Simulation summary

At the SevenNet-l3i5 (machine-learned potential) level, ScN (P63/mmc) shows a volume of 13.6 Å³ per atom. In the lab, ScN (Fm-3m) shows a volume of 11.46 Å³/atom (diffraction).

According to PET-MAD-S 1.6 (machine-learned potential), VSi2 (I4/mmm) has a volume of 12.4 Å³ per atom. Measurements on VSi2 (P6422) find a volume of 12.82 Å³/atom (diffraction).